## YNiCu (space group Pmma), +2% biaxial strain in the (100) plane
r²SCAN results
electronic density of states near the Fermi level (within about 0.2 eV): 0.599 states/eV per atom
strain energy per atom: 3.707 meV atom⁻¹
average in-plane normal stress (+ tensile, − compressive): 1.673 GPa

## LaCoIr (space group Imma), at 10 GPa
LDA results
electronic density of states near the Fermi level (within about 0.2 eV): 0.955 states/eV per atom

## Ti4MnAu3 (space group P4/mmm)
GGA-PBEsol results
electronic density of states near the Fermi level (within about 0.2 eV): 0.911 states/eV per atom
degree of spin polarisation around E_F: -2.72 %
maximum local spin moment: 0.241 μB

## La3BiSe2 (space group P-3m1), at 1 GPa
r²SCAN results
electronic density of states near the Fermi level (within about 0.2 eV): 0.472 states/eV per atom

## ZrTaAu8 (space group P4/m)
GGA-PBEsol results
electronic density of states near the Fermi level (within about 0.2 eV): 0.581 states/eV per atom

## bcc rubidium
r²SCAN+rVV10 results
electronic density of states near the Fermi level (within about 0.2 eV): 0.815 states/eV per atom
mean Fermi speed: 8.225 10⁵ m/s
Voigt–Reuss–Hill shear modulus: 1.05 GPa
modulus of elasticity (Hill average): 2.80 GPa
C11: 3.41 GPa
C12: 2.51 GPa
experiment: shear modulus = 0.91 GPa (bcc, 298 K, annealed), Young's modulus = 2.35 GPa (bcc, 300 K, annealed), C11 = 3.42 GPa (6 K), C12 = 2.5 GPa (bcc, 298 K)

## InNbPt2 (space group P4/mmm)
SCAN+rVV10 results
electronic density of states near the Fermi level (within about 0.2 eV): 0.588 states/eV per atom

## RuWPtAl (space group F-43m)
GGA-PBEsol results
electronic density of states near the Fermi level (within about 0.2 eV): 1.143 states/eV per atom
mean Fermi speed: 2.134 10⁵ m/s

## SnGe (space group C2/m), +0.8% biaxial strain in the (001) plane
EV93 results
electronic density of states near the Fermi level (within about 0.2 eV): 0.011 states/eV per atom

## Zr2PbP (space group P63/mmc), -1.5% biaxial strain in the (10-10) plane
vdW-DF3-opt2 results
remark: doubtful: the average over energy may be far from the value at the Fermi level itself, and can even change the other way
electronic density of states near the Fermi level (within about 0.2 eV): 0.730 states/eV per atom

## Zr3ReAl3Si2 (space group P-62m)
vdW-DF3-opt2 results
electronic density of states near the Fermi level (within about 0.2 eV): 0.560 states/eV per atom

## Ti4Ru5Al (space group P4/mmm)
GGA-PBEsol results
electronic density of states near the Fermi level (within about 0.2 eV): 0.280 states/eV per atom

## TiNi4Pt (space group F-43m), at 10 GPa
vdW-DF3-opt2 results
electronic density of states near the Fermi level (within about 0.2 eV): 0.952 states/eV per atom

## MoAu2 (space group P6/mmm)
WC results
electronic density of states near the Fermi level (within about 0.2 eV): 1.185 states/eV per atom
mean Fermi speed: 2.769 10⁵ m/s
maximum local spin moment: 0.046 μB
degree of spin polarisation around E_F: 10.64 %

## Pt2Ir3Al5 (space group P4/mmm)
mBEEF results
electronic density of states near the Fermi level (within about 0.2 eV): 0.213 states/eV per atom

## BaSrAu3 (space group Amm2), at 4 GPa
SOGGA results
electronic density of states near the Fermi level (within about 0.2 eV): 0.459 states/eV per atom

## Mg2ZrNi4Ge (space group P4/mmm), on the lattice of Mg2ZrRh4Ge
SOGGA results
electronic density of states near the Fermi level (within about 0.2 eV): 0.699 states/eV per atom

## Hf8Ta (space group I4/mmm)
GGA-PBEsol results
electronic density of states near the Fermi level (within about 0.2 eV): 1.425 states/eV per atom

## TaPt2S2Se4 (space group P3m1), on the lattice of TaSn2S2Se4
TASK results
electronic density of states near the Fermi level (within about 0.2 eV): 0.244 states/eV per atom

## Sc4BiSe3 (space group Pmmm), +1.2% uniaxial strain along [010]
PBEsol+SOC results
electronic density of states near the Fermi level (within about 0.2 eV): 0.589 states/eV per atom

## SrAuAg (space group C2/m)
GGA-PBEsol results
electronic density of states near the Fermi level (within about 0.2 eV): 0.325 states/eV per atom

## TiZrPtS6 (space group P3m1), at 2 GPa
LDA results
electronic density of states near the Fermi level (within about 0.2 eV): 0.157 states/eV per atom

## NbPt3 (space group Pmmn), +1% biaxial strain in the (100) plane, other dimensions held
GGA-PBEsol results
electronic density of states near the Fermi level (within about 0.2 eV): 0.609 states/eV per atom
strain energy per atom: 5.896 meV atom⁻¹
average in-plane normal stress (+ tensile, − compressive): 6.176 GPa

## MnNiSeS (space group Pmm2), +2% uniaxial strain along [010]
LDA results
electronic density of states near the Fermi level (within about 0.2 eV): 0.636 states/eV per atom
mean Fermi speed: 2.755 10⁵ m/s

## Pd2Al (space group P63/mmc)
HSE06 results
electronic density of states near the Fermi level (within about 0.2 eV): 0.223 states/eV per atom

## Hf4PtPd (space group P4/mmm), +1.5% biaxial strain in the (001) plane
SCAN results
electronic density of states near the Fermi level (within about 0.2 eV): 0.510 states/eV per atom

## Sc2Ir2Zn (space group Immm)
AM05 results
electronic density of states near the Fermi level (within about 0.2 eV): 0.530 states/eV per atom

## BaPd2In5 (space group Immm)
GGA-PBEsol results
electronic density of states near the Fermi level (within about 0.2 eV): 0.341 states/eV per atom

## simple hexagonal germanium
HSE03 results
electronic density of states near the Fermi level (within about 0.2 eV): 0.379 states/eV per atom
mean Fermi speed: 16.16 10⁵ m/s

## TaCo (space group P4/mmm), on the lattice of TaPd
SCAN results
electronic density of states near the Fermi level (within about 0.2 eV): 1.023 states/eV per atom
mean Fermi speed: 4.331 10⁵ m/s
degree of spin polarisation around E_F: -19.19 %
maximum local spin moment: 1.502 μB

## TaNi4Al3 (space group P4/mmm)
WC results
electronic density of states near the Fermi level (within about 0.2 eV): 0.643 states/eV per atom

## MoFeIr2 (space group P4/mmm), +1.2% uniaxial strain along [001]
r²SCAN+SOC results
electronic density of states near the Fermi level (within about 0.2 eV): 0.655 states/eV per atom
mean Fermi speed: 4.120 10⁵ m/s
strain energy per atom: 2.596 meV atom⁻¹
σ (uniaxial, tension positive): 5.038 GPa